Calculated properties

Formula; Symmetry; experimental value; Method; Result
C15 Ir₂Sc; Fd3̄m; volume = 16.53 Å³/atom (diffraction); HSE06; volume 16.5 Å³/atom
α-BeCl₂; -; -; PBE0; theoretical band gap 8.39 eV